First-principles data

LDA run on hexagonal Pb₆Se₅Te in P-6m2 finished: calculated min. direct gap = 0.790 eV
r²SCAN run on monoclinic Sn₂Ni₂CuAg₃ in Pm finished: atomic volume = 15.9 Å^3/atom
GGA-PBEsol run on trigonal MoVN₂ in P-3m1, (0001) in-plane biaxial strain of +3%, no out-of-plane cell relaxation finished: mean nearest-neighbour distance = 2.117 Å, shortest V nearest-neighbour distance = 2.093 Å, maximum distance from V to its first-shell neighbors = 2.093 Å
GFN1-xTB (tight binding) run on rhombohedral GaIn₃P₄ in R3m, uniaxially strained by -1.5% along [0001] finished: atomic volume = 25.2 Å^3/atom
GW (G0W0@PBE) run on orthorhombic GaBN₂ in Pmm2, at 4.5 gigapascals finished: calculated band gap = 3.53 eV
r²SCAN run on monoclinic ZrHfSe₂Te₂ in P2/m finished: formation energy = -1.29 eV per atom
GGA-PBEsol run on orthorhombic SnTiHf₂O₈ in Immm, +1.5% [010] uniaxial strain, lateral dimensions fixed finished: calculated min. direct gap = 1.775 eV
GW (G0W0@PBE) run on trigonal MoWSe₃Te in P3m1, -2.25% [11-20] uniaxial strain, lateral dimensions fixed (remark: doubtful) finished: calculated min. direct gap = 1.341 eV
GGA-PBE run on tetragonal Ru₂CaBaO₆ in P4/mmm finished: crystallographic density Dx = 6.263 g/cc, mean nearest-neighbour distance = 2.136 Å, lattice parameter along the a axis = 3.992 Å, lattice constant c = 7.912 Å, ⟨dNN⟩ (Ca site, 12-fold coordination) = 2.752 Å
r²SCAN run on thiospinel Cr₂MnS₄ (remark: not the ground state; without LO-TO splitting) finished: highest-frequency Γ mode without LO–TO splitting = 365 cm⁻¹
r²SCAN run on monoclinic ZnMg₂CdS₃Se in Cm, -2.4% (001) biaxial strain finished: harmonic average of the effective mass of holes over crystal directions = 0.532 mₑ, ΔE vs. the undeformed cell = 5.420 meV/atom, mean in-plane stress σ∥ (positive = tensile) = -1.564 GPa
GGA-PBEsol run on cubic SrSnO3 in Pm-3m finished: calculated band gap = 1.42 eV [experiment: SrSnO3 (orthorhombic perovskite, Pnma): band gap = 4.27 eV (indirect)]
TPSS run on rhombohedral InLiO₂ in R-3m (remark: doubtful: it includes the strain energy of another functional's geometry) finished: formation energy = -1.68 eV per atom
PET-OMAD-S+D3(BJ) (machine-learned potential) run on wurtzite GaN in P63mc (remark: without LO-TO splitting) finished: highest-frequency Γ mode without LO–TO splitting = 690 cm⁻¹ [experiment: highest zone-centre phonon = 692 cm⁻¹ (300 K, inelastic x-ray scattering)]
AM05 run on tetragonal VHfN₂ in P4/mmm (remark: doubtful) finished: spin polarisation near the Fermi level = 22.19 %, maximum spin magnetic moment on a single atom = 0.467 Bohr magnetons
HSE06+D3(BJ)-ATM run on monoclinic Zn₃HgS₃Te in Cm, uniaxially strained by +1.5% along [001] finished: calculated band gap = 0.85 eV
WC run on hcp Cu (remark: doubtful: it includes the strain energy of another functional's geometry) finished: ΔE relative to I4/mmm = -31.41 meV/atom
HSE06@PBE run on CdGeSi2O7 in C2 finished: calculated band gap = 4.91 eV
vdW-DF2 run on orthorhombic ZrHf₂SiO₈ in Pmm2, with the lattice vectors of Hf₂ZrTiO₈ finished: calculated min. direct gap = 1.600 eV
GGA-PBEsol run on TiNbC2 in P4/mmm, +3% biaxial strain in the (001) plane finished: atomic volume = 11.0 Å^3/atom
PET-OMAD-S (machine-learned potential) run on InGa2As2Bi in P3m1 finished: formation energy = -0.12 eV per atom
GGA-PBEsol run on hexagonal Sc₅C₃N in P6₃mc finished: atomic volume = 15.2 Å^3/atom
LAK run on β′-ZnAg in Pm-3m finished: electronic density of states near the Fermi level (within about 0.2 eV) = 0.248 states/eV per atom, average band velocity magnitude at EF = 14.86 10⁵ m/s
HSE06@PBE run on tetragonal NbLaO₄ in P-4m2 finished: calculated band gap = 3.39 eV [experiment: NbLaO4 (C2/c): optical gap = 4.35 eV (from a fit that allows for excitons, at an unstated temperature, by diffuse reflectance, on a powder)]